beta-AgVO3 (Cm): theory against experiment

Highest zone-center phonon (calculated without LO-TO splitting)
- expt.: 947 cm⁻¹ (powder, 295 K, Raman spectroscopy)
- calculated, r²SCAN: 904 cm⁻¹
- calculated, HSE: 1004 cm⁻¹